Calculated properties

In8Sn [I4/mmm], (001) slab, 5.0 Å thick layer by DFT (r2SCAN) → mean distance to the closest neighbouring atom 3.185 Å, film thickness (nucleus to nucleus) 2.522 Å, closest atom–atom distance 3.162 Å
Sc5SiS4 [I4/m] by DFT (PBEsol) → C33 246.3 GPa, C44 43.55 GPa, isotropic Poisson ratio (VRH) 0.245, vL (polycrystal) 7.176 km s⁻¹, speed of sound (shear waves, polycrystal) 4.169 km s⁻¹, θD from the mean sound velocity 529.5 K
Al2TiV [I4/mmm], (100) slab, 5.8 Å thick layer by DFT (PBEsol) → total magnetic moment per atom 0.13 μ_B/atom
N5Nb4Ta [Cm] by LDA (VWN) → D(E) averaged from about 0.4 eV below to about 0.4 eV above EF 0.154 states/eV per atom
LaRh6Ge3As [P-6m2], Zn substituting for Ge, 1 in 9 by HSEsol → D(E) averaged from about 0.4 eV below to about 0.4 eV above EF 0.273 states/eV per atom
Mg4Sr [I4/m] by DFT (PBEsol) → volume 27.4 Å3/atom [lab value: Mg4Sr (P63/mmc): volume = 30.15 Å³/atom (diffraction)]
Ag3Br2Cl6Cu [Cm] by rev-vdW-DF2 → E_f -0.51 eV atom⁻¹
Al3RuTa2 [P63/mmc] by DFT (PBEsol) → C33 319.5 GPa, C44 119.1 GPa, isotropic Poisson ratio (VRH) 0.268, vL (polycrystal) 5.765 km s⁻¹, speed of sound (shear waves, polycrystal) 3.243 km s⁻¹, θD from the mean sound velocity 434.6 K
AlAs3BGa [Imm2], neutral antisite Al on the Ga sublattice, 54-site supercell, all Δμ = 0 relative to the elemental phases by DFT (PBEsol) → E_form -0.19 eV
Co6IrNi5 [Cmmm], neutral Ni vacancy (site 3 of 3), 36-atom simulation cell by PBEsol+DMFT → highest long-lived on-site d-electron moment in the paramagnetic (PM) phase 1.110 μ_B, instantaneous d-shell moment (maximum over sites) 1.720 μ_B
AlGa3InP5 [Cm], (010) slab, 5.9 Å thick layer by r²SCAN+D4 → IP 5.68 eV
PdPt5AlIn [Immm] by DFT (PBEsol) → E_f -0.52 eV atom⁻¹
UCuP2 [I4/mmm], As substituting for P (4-fold site), 5% As by DFT (PBEsol) → D(E) averaged from about 0.4 eV below to about 0.4 eV above EF 1.319 states/eV per atom, spin polarization P close to the Fermi level 55.98 %, cell spin magnetic moment 16.55 μ_B, largest atomic spin magnetic moment 1.412 μ_B
CoSb2-type IrN2, Nb atom occupying an Ir lattice site, dopant: Nb, 4.17% by DD-RSH-CAM → theoretical widest band gap in the vicinity of the Fermi level 0.819 eV, theoretical occupied-unoccupied gap 0.819 eV
Ge3NiY [Cmmm], (100) slab, 8.1 Å thick layer by DFT (PBEsol) → theoretical energy band gap 0.00 eV [lab value: bulk Ge3NiY (Cmmm): band gap = 0 eV (a metal, no gap)]
Ga4VO8 [C2/m] by DFT (r2SCAN) → largest atomic spin magnetic moment 0.869 μ_B